Computed values

Fe2PCl, nanosheet by GGA-PBEsol (remark: doubtful: the cell's symmetry or starting geometry may have kept it from a lower structure) => density of electronic states g(E) within roughly 0.2 eV on either side of the Fermi level 0.767 states/eV per atom
CdTe (cadmium telluride) (space group P6_3/mmc) by GGA-PBE => density of electronic states g(E) within roughly 0.2 eV on either side of the Fermi level 0.212 states/eV per atom, mean magnitude of the group velocity on the Fermi surface 4.737 10⁵ m/s
ordered PtNiGe0.5Si1.5 (space group P4mm), -2% (001) biaxial strain by GGA-PBE => density of electronic states g(E) within roughly 0.2 eV on either side of the Fermi level 0.300 states/eV per atom, E(ε) − E(0) 8.545 meV per atom, average in-plane stress (tensile positive) -4.791 GPa
CsCl-type LiPd by r²SCAN => density of electronic states g(E) within roughly 0.2 eV on either side of the Fermi level 0.287 states/eV per atom, mean magnitude of the group velocity on the Fermi surface 8.435 10⁵ m/s
Ag5AuSn2 (space group Amm2) by LDA => density of electronic states g(E) within roughly 0.2 eV on either side of the Fermi level 0.270 states/eV per atom
fcc calcium (space group Fm-3m), under uniaxial strain of -3% in the [001] direction by GGA-PBE => density of electronic states g(E) within roughly 0.2 eV on either side of the Fermi level 1.301 states/eV per atom, E(ε) − E(0) 0.723 meV per atom, stress along the uniaxial loading direction (positive for tension) -0.183 GPa
ordered ZrS1.5Se0.5, nanosheet, fixed Mo2S3Se cell by r²SCAN => density of electronic states g(E) within roughly 0.2 eV on either side of the Fermi level 0.312 states/eV per atom
La2FeAlO6 (space group Fm-3m), under an applied pressure of 6 GPa by LAK (remark: doubtful: the run may have ended in a false, metastable or unconverged electronic or spin state) => density of electronic states g(E) within roughly 0.2 eV on either side of the Fermi level 0.708 states/eV per atom, spin polarisation of the electronic states near the Fermi level -48.62 %, maximum local spin moment 2.238 μ_B
rock-salt zirconium nitride, under an applied pressure of 4 GPa by GGA-PBE => density of electronic states g(E) within roughly 0.2 eV on either side of the Fermi level 0.323 states/eV per atom, mean magnitude of the group velocity on the Fermi surface 10.42 10⁵ m/s
La3AlC (space group Pm-3m) by r2SCAN+rVV10 => density of electronic states g(E) within roughly 0.2 eV on either side of the Fermi level 0.614 states/eV per atom
1T-TiSe2 (space group P-3m1), at 1.5 GPa by LDA => density of electronic states g(E) within roughly 0.2 eV on either side of the Fermi level 0.343 states/eV per atom, mean magnitude of the group velocity on the Fermi surface 3.891 10⁵ m/s
Re (space group P63/mmc), +3% uniaxial strain along [0001] by GGA-PBEsol => density of electronic states g(E) within roughly 0.2 eV on either side of the Fermi level 0.680 states/eV per atom, mean magnitude of the group velocity on the Fermi surface 5.806 10⁵ m/s, E(ε) − E(0) 23.22 meV per atom, stress along the uniaxial loading direction (positive for tension) 17.16 GPa
YC2 (yttrium dicarbide) (space group P6/mmm) by GGA-PBE => density of electronic states g(E) within roughly 0.2 eV on either side of the Fermi level 0.456 states/eV per atom
ordered Sn0.5Ge0.5 (space group Fmmm), under +3.6% shear between [100] and [010] by LDA => density of electronic states g(E) within roughly 0.2 eV on either side of the Fermi level 0.398 states/eV per atom, mean magnitude of the group velocity on the Fermi surface 8.709 10⁵ m/s
Sb (antimony) (space group Pm-3m) by GGA-PBEsol (remark: doubtful) => density of electronic states g(E) within roughly 0.2 eV on either side of the Fermi level 0.469 states/eV per atom, mean magnitude of the group velocity on the Fermi surface 16.36 10⁵ m/s
ordered Sn0.125Ge0.875 (space group R3), +2.4% (0001) biaxial strain by GGA-PBE => density of electronic states g(E) within roughly 0.2 eV on either side of the Fermi level 0.301 states/eV per atom, E(ε) − E(0) 6.965 meV per atom, average in-plane stress (tensile positive) 1.976 GPa
PtNi3GeSi3 (space group Pm), under uniaxial strain of -1% in the [100] direction by GGA-PBEsol => density of electronic states g(E) within roughly 0.2 eV on either side of the Fermi level 0.285 states/eV per atom, E(ε) − E(0) 0.823 meV per atom, stress along the uniaxial loading direction (positive for tension) -1.951 GPa
AgIn3 (space group P6_3/mmc) by r²SCAN (remark: doubtful) => density of electronic states g(E) within roughly 0.2 eV on either side of the Fermi level 0.398 states/eV per atom
SrAgNiAs2 (space group I-4m2), -1% (001) biaxial strain by GGA-PBEsol => density of electronic states g(E) within roughly 0.2 eV on either side of the Fermi level 0.384 states/eV per atom, E(ε) − E(0) 1.065 meV per atom, average in-plane stress (tensile positive) -0.875 GPa
Ag5CuSn2 (space group Pm), under uniaxial strain of +1% in the [001] direction by GGA-PBEsol => density of electronic states g(E) within roughly 0.2 eV on either side of the Fermi level 0.260 states/eV per atom
Co (cobalt) (space group Fm-3m) by LDA => density of electronic states g(E) within roughly 0.2 eV on either side of the Fermi level 1.160 states/eV per atom, mean magnitude of the group velocity on the Fermi surface 3.680 10⁵ m/s, spin polarisation of the electronic states near the Fermi level -66.71 %, maximum local spin moment 1.610 μ_B; vs experimental value: Co (cubic close-packed (fcc), nanocrystalline, Fm-3m): ordered moment 1.8 μB (film, 21.6 nm, for Co, 300 K, SQUID magnetometry)
SeO2 (selenium dioxide) (space group P4_2/mnm) by LDA (remark: doubtful) => density of electronic states g(E) within roughly 0.2 eV on either side of the Fermi level 0.027 states/eV per atom
orthorhombic chromium monoboride, -0.8% (001) biaxial strain by GGA-PBEsol => density of electronic states g(E) within roughly 0.2 eV on either side of the Fermi level 0.656 states/eV per atom, mean magnitude of the group velocity on the Fermi surface 3.449 10⁵ m/s, E(ε) − E(0) 2.304 meV per atom, average in-plane stress (tensile positive) -5.636 GPa
Li2NF (space group P-6m2) by revPBE => density of electronic states g(E) within roughly 0.2 eV on either side of the Fermi level 0.105 states/eV per atom
TiB (space group Pnma), +4.5% shear strain between [100] and [001] by GGA-PBE => density of electronic states g(E) within roughly 0.2 eV on either side of the Fermi level 0.517 states/eV per atom, E(ε) − E(0) 12.12 meV per atom, τ 8.047 GPa
Co2Ni2Al3 (space group R-3m), +2.4% (0001) biaxial strain by PW91 => density of electronic states g(E) within roughly 0.2 eV on either side of the Fermi level 1.061 states/eV per atom, spin polarisation of the electronic states near the Fermi level -42.87 %, maximum local spin moment 1.026 μ_B
GeSi4C (space group Imm2), under uniaxial strain of +1% in the [001] direction by GFN1-xTB (tight binding) => density of electronic states g(E) within roughly 0.2 eV on either side of the Fermi level 0.041 states/eV per atom, E(ε) − E(0) 0.645 meV per atom, stress along the uniaxial loading direction (positive for tension) 1.028 GPa
MnCuB8 (space group C2/m), under an applied pressure of 1.5 GPa by GGA-PBEsol => density of electronic states g(E) within roughly 0.2 eV on either side of the Fermi level 0.289 states/eV per atom, spin polarisation of the electronic states near the Fermi level 2.84 %, maximum local spin moment 0.525 μ_B
TiAl3O6 (space group R3), +0.75% (0001) biaxial strain by LDA => density of electronic states g(E) within roughly 0.2 eV on either side of the Fermi level 0.544 states/eV per atom, spin polarisation of the electronic states near the Fermi level 100 %, maximum local spin moment 1.003 μ_B
ZnSiN2 (space group P-6m2) by r2SCAN+rVV10 => density of electronic states g(E) within roughly 0.2 eV on either side of the Fermi level 0.260 states/eV per atom, mean magnitude of the group velocity on the Fermi surface 5.216 10⁵ m/s
FeS (space group P4/nmm) by WC (remark: not the ground state) => density of electronic states g(E) within roughly 0.2 eV on either side of the Fermi level 0.930 states/eV per atom, mean magnitude of the group velocity on the Fermi surface 2.842 10⁵ m/s, spin polarisation of the electronic states near the Fermi level -40.19 %, maximum local spin moment 1.298 μ_B; vs experimental value: FeS (hexagonal): ordered moment 4 μB (for Fe, neutron diffraction)
PtSn4 (space group Ccce) by LDA => density of electronic states g(E) within roughly 0.2 eV on either side of the Fermi level 0.328 states/eV per atom